DFT results

- tetragonal Sn2TiO4 [P4_2/mbc], +4.5% biaxial strain in the (001) plane: PBE0 computed minimum direct band gap 2.983 eV; vs measured: unstrained Sn2TiO4 (P42/mbc): band gap 1.5 eV (powder, surface photovoltage spectroscopy)
- triclinic Al3Ga3N3P2As [P1]: HSE06 hybrid DFT computed minimum direct band gap 0.623 eV
- Al2S3 [Pna21]: r2SCAN meta-GGA computed minimum direct band gap 2.377 eV; vs measured: Al2S3 (α, P61): band gap 4.1 eV (300 K)
- orthorhombic Sc3InAl2N6 [Amm2], +2.4% uniaxial strain along [010], other dimensions held: HSE06 hybrid DFT computed minimum direct band gap 1.903 eV, elastic strain energy 6.002 meV atom⁻¹, applied uniaxial stress (σ > 0 for tension) 7.496 GPa
- cubic SiSn [F-43m], +1.5% biaxial strain in the (111) plane, other dimensions held: SCAN0 computed minimum direct band gap 1.972 eV, elastic strain energy 6.593 meV atom⁻¹, half-trace of the in-plane stress tensor (compression negative) 2.562 GPa
- 2H-ZnSe, -0.75% uniaxial strain along [1-100]: GW (G₀W₀@HSE06) computed minimum direct band gap 2.865 eV; vs measured: unstrained ZnSe (wurtzite, P63mc): band gap 2.8 eV
- tetragonal TiSiO4 [I-4m2]: DFT (PBEsol) computed minimum direct band gap 2.419 eV
- trigonal Ga2SiGeO6 [P31m], at 6 GPa: DFT (PBEsol) computed minimum direct band gap 3.472 eV
- orthorhombic Sr2CaBi2 [Cmc2_1]: B3LYP computed minimum direct band gap 1.286 eV
- monoclinic TlRbLi2TeSe [Pm]: r2SCAN meta-GGA computed minimum direct band gap 1.948 eV
- orthorhombic PtSeO4 [Cmcm], at 7.5 GPa: evGW@r²SCAN computed minimum direct band gap 2.022 eV
- tetragonal NaCuGa2Te4 [I-42m]: TASK computed minimum direct band gap 0.604 eV
- monoclinic SnGeSTe [Pm], -3% uniaxial strain along [010]: HSE06 hybrid DFT computed minimum direct band gap 1.218 eV, hole eff. mass (directional harmonic avg.) 0.276 mₑ
- triclinic C18H12Br4 [P-1], at 8 GPa: HSE06+D3(BJ) computed minimum direct band gap 1.738 eV
- trigonal SnSeO [P3_1], +1% biaxial strain in the (0001) plane, other dimensions held: B1WC computed minimum direct band gap 2.283 eV
- hexagonal BN [P-6m2]: LDA (VWN) computed minimum direct band gap 4.289 eV; vs measured: BN (hexagonal (layered), P63/mmc): smallest direct gap 6.42 eV (film, 300 K, photocurrent excitation spectroscopy)
- hexagonal diamond Si [P63/mmc], +1.5% shear strain between [0001] and [1-100]: HISS computed minimum direct band gap 2.053 eV, hole eff. mass (directional harmonic avg.) 0.263 mₑ; vs measured: unstrained Si (Fd-3m): smallest direct gap 3.5 eV (298 K, at zone centre), hole mass 0.49 m_e (300 K)
- rhombohedral TiVO3 [R3c]: evGW0@r²SCAN computed minimum direct band gap 1.040 eV
- trigonal BaMg2P2O8 [P-3]: HSE06 hybrid DFT computed minimum direct band gap 6.683 eV
- H2TeNF5 [P21]: QSGW computed minimum direct band gap 7.893 eV
- cubic SnTiF6 [Fm-3m]: B3LYP computed minimum direct band gap 4.079 eV, 50th-percentile optical transition energy 7.804 eV
- triclinic C22H12N2O2S [P-1], at 3 GPa: DSH computed minimum direct band gap 1.949 eV
- alpha-WO3 [P4/ncc], +3.6% uniaxial strain along [100]: WC computed minimum direct band gap 0.473 eV; vs measured: unstrained WO3 (P21/c): smallest direct gap 3.5 eV (direct optical gap, photoelectrochemical)
- orthorhombic Ca3SiO [Imma], +1% uniaxial strain along [010]: HSE06 hybrid DFT computed minimum direct band gap 0.574 eV, elastic strain energy 0.707 meV atom⁻¹, applied uniaxial stress (σ > 0 for tension) 1.165 GPa; vs measured: unstrained Ca3SiO (Imma): band gap 0.87 eV (powder, diffuse reflectance)